compound; symmetry; case; method; remark; computed Eg (direct) [eV]; experiment
SbTe₃Tl₃; R3m; sheared by +4.5% between the [1-100] and [0001] axes; PBEsol0; -; 1.637; -
GeMg₂N₄Si; Pc; -1% uniaxial deformation along [100]; HSE06@PBE; -; 5.154; -
K4P3Br3; Cm; -; PBE+D4; -; 1.731; -
HfGeSi2O8; I-4m2; -; DFT-LDA; -; 1.226; -
Al₆GaInN₈; Pm; -1.2% uniaxial deformation along [010]; HSE06@PBE; -; 3.717; -
AlInO₃; R-3c; -; HSE06@PBE; -; 3.701; -
NbO₈ScTaY; P2; ε = -3.6% along [001], all other strain components zero; DFT (PBEsol); -; 3.874; -
AlGa₃O₆; Cm; -; PBE0@PBE; -; 5.240; Al0.5Ga1.5O3 (alloy, monoclinic beta, C2/m): band gap = 5.15 eV (film, XPS energy loss onset)
N₂SiZn; R3m; ε = -2.25% along [11-20], all other strain components zero; HSE06@PBE; -; 2.257; -
Ge₂HfO₆Zr; Pmm2; -; r2SCAN meta-GGA; -; 2.191; -
AlBSb₂; P-4m2; -; PBEsol0; -; 1.203; -
In₆Se₇; P2₁/m; -1% uniaxial deformation along [100]; DFT (PBE); doubtful: the gap is so narrow that the bands may be crossed or inverted; 0.021; unstrained In6Se7 (P21/m): smallest direct gap = 0.81 eV (20 K, microthermoreflectance)
H₂KRb; P4/mmm; -; vdW-DF-C09; -; 3.380; -
Cd₂SSe; Pmn2₁; -; HSE06@PBE; -; 1.445; -
CuPt-ordered InGaP2; R3m; +0.5% uniaxial strain along [0001]; DFT (PBEsol); -; 0.638; unstrained Ga0.5In0.5P (CuPt-ordered, R3m): band gap = 1.85 eV (298 K, ordered alloy, smallest gap observed)
3R-GaSe; -; -; HSE06@PBE; -; 1.374; band gap = 2.1 eV (Photoluminescence)
InGaAlAs3; P3m1; -; HSE06 hybrid DFT; -; 0.786; -
Na₃SSe₅Y₃; Cm; -; optB88-vdW; -; 2.363; -
S₂Si; P4₂/nmc; at the lattice parameters of GeS₂; B3LYP; -; 3.240; -
2H-S₂Sn; P-3m1; (0001) biaxial strain, ε = +2%; HSE06@PBE; -; 2.018; unstrained S2Sn (CdI2 type (C6), P-3m1): smallest direct gap = 2.88 eV (direct transition, optical absorption)
CaCdCo₄O₈; F-43m; at a pressure of 5 GPa; SCAN; -; 1.952; -
α-SSn; -; +2.4% (100) biaxial strain, out-of-plane dimension fixed; HSE06@PBE; -; 1.756; unstrained SSn (orthorhombic alpha, Pnma): smallest direct gap = 1.5 eV
Cd₃SSeTe; Imm2; -; HSE06@PBE; -; 1.149; -
K4GaTaCl12; R-3m; on the lattice of K4InTaCl12; HSE06 hybrid DFT; -; 2.704; -